Computed values

| Compound | Symmetry | Case | Method | Remark | Result | experiment |
|---|---|---|---|---|---|---|
| TiVGa5 | Pmc2_1 | (010) biaxial strain, ε = +1% | DFT (r2SCAN) | - | volume per atom 16 Å^3/atom | - |
| ScGa2AlN4 | Pm | +1% uniaxial strain along [010] | DFT-PBE | - | m_e* 0.27 m_e | - |
| cesium chloride (CsCl) | Pm-3m | (110) biaxial strain, ε = -3% | DFT (LDA) | - | computed band gap 4.8 eV | unstrained CsCl (Pm-3m): band gap 8.3 eV |
| Sr2CoWS6 | Fm-3m | - | DFT (LDA) | - | average DOS within approximately ±0.2 eV of the Fermi level 0.668 states/eV per atom; spin polarisation of the electronic states near the Fermi level -28.12 %; max. atomic spin moment m_s 1.059 Bohr magnetons | - |
| ordered W0.5Mo0.5IrCo2 | Amm2 | strained +1.2% in shear between [001] and [100] | DFT-PBEsol | - | net magnetic moment μ 0.2 μB per atom | - |
| Cd3Hg3S4Se2 | P3m1 | - | Stillinger-Weber (force field) | without LO-TO splitting | top zone-centre optical mode 368 1/cm | - |
| SnSi5C6 | P3m1 | -1.2% biaxial strain in the (10-10) plane | DFT-PBEsol | - | hole eff. mass (directional harmonic avg.) 0.615 m_e; strain energy 5.096 meV/atom; avg. in-plane stress (+ = tension) -6.058 GPa | - |
| ordered Ge0.25Si0.75 | P-4m2 | (001) biaxial strain, ε = -4.5% | DFT (r2SCAN) | - | strain energy 50.08 meV/atom; avg. in-plane stress (+ = tension) -9.031 GPa | - |
| cubic scandium nitride | - | - | AM05 | - | compression modulus 212 GPa | bulk modulus 221 GPa (powder, synchrotron XRD in a diamond anvil cell to 53.9 GPa) |
| CsKZnSe2 | P-4m2 | - | DFT-PBEsol | - | ρ 4.218 g/cm3; mean distance to the closest neighbouring atom 2.905 angstrom; unit cell dimension a 4.761 angstrom; lattice parameter c 6.867 angstrom; mean distance d_avg of the 4 nearest atoms from the Zn site 2.649 angstrom | - |
| tau-boride Zr2Co21B6 | - | - | DFT-PBE | - | max. atomic spin moment m_s 1.630 Bohr magnetons | - |
| Janus SnSSe | - | - | optB88-vdW | - | m_e* 0.33 m_e | - |
| Ta2NbAsO10 | Amm2 | (001) biaxial strain, ε = -1.5% | DFT-PBE | - | strain energy 3.910 meV/atom; avg. in-plane stress (+ = tension) -2.556 GPa | - |
| TiNbGe2 | Amm2 | (100) biaxial strain, ε = +0.75% | DFT-PBEsol | - | unit cell dimension a 8.355 angstrom; unit-cell edge length b 3.083 angstrom; lattice parameter c 5.070 angstrom; ρ 7.274 g/cm3; mean distance to the closest neighbouring atom 2.704 angstrom; shortest Ti–neighbor distance in the first coordination shell 2.693 angstrom | - |
| sodium iodide (NaI) | Fm-3m | (001) biaxial strain, ε = +1.2% | DFT (LDA) | - | volume per atom 31 Å^3/atom | unstrained NaI (Fm-3m): volume 33.90 Å³/atom (diffraction) |
| TiZn2 | Fd-3m | input symmetry: R32, No. 155 | DFT-PBEsol | - | ρ 6.832 g/cm3; mean distance to the closest neighbouring atom 2.628 angstrom; unit cell dimension a 7.029 angstrom; minimum Zn–neighbor distance d_min 2.485 angstrom | - |
| Ir2NiCuAl8 | C222 | - | DFT-PBEsol | - | ρ 6.710 g/cm3; mean distance to the closest neighbouring atom 2.523 angstrom; unit cell dimension a 5.035 angstrom; unit-cell edge length b 8.426 angstrom; lattice parameter c 8.430 angstrom; mean distance d_avg of the 10 nearest atoms from the Ni site 2.524 angstrom | - |
| scheelite-type NaO4I | I41/a | - | SevenNet-0 (machine-learned potential) | - | enthalpy of formation -0.7 eV/atom | formation enthalpy -429.3 kJ/mol (298.15 K) |
| ordered Sc0.5In0.5N | R-3m | - | DFT-PBEsol | - | static dielectric constant 43 | - |
| Fe2Co3Ni3 | P4mm | +4.5% (110) biaxial strain, out-of-plane dimension fixed | DFT-PBEsol | - | average DOS within approximately ±0.2 eV of the Fermi level 0.902 states/eV per atom; spin polarisation of the electronic states near the Fermi level -64.00 %; max. atomic spin moment m_s 2.792 Bohr magnetons; strain energy 60.70 meV/atom; avg. in-plane stress (+ = tension) 18.70 GPa | - |
| YSc2In2N5 | Imm2 | - | MACE-MPA-0 (machine-learned potential) | - | compression modulus 174 GPa | - |
| TiRuO4 | P2_1/c | +3% (010) biaxial strain, out-of-plane dimension fixed | DFT-PBE | - | computed band gap 0.0 eV | - |
| luzonite Al0.25Ga0.75As | P-43m | - | PET-MAD-S 1.6 (machine-learned potential) | - | volume per atom 23 Å^3/atom | - |
| FeNiB2 | Amm2 | -2.4% [010] uniaxial strain | DFT (LDA) | - | volume per atom 8 Å^3/atom | - |